DFT results

cubic BaZrO₃, ε_[111] = +1%, uniaxial
functional: PBE
V/N: 15.3 A^3/atom
measured: unstrained BaZrO3 (Pm-3m): volume 14.73 Å³/atom (diffraction)

Fe in Fm3̄m
functional: PBE
remark: doubtful
V/N: 10.3 A^3/atom
measured: Fe (Im-3m): volume 11.84 Å³/atom (diffraction)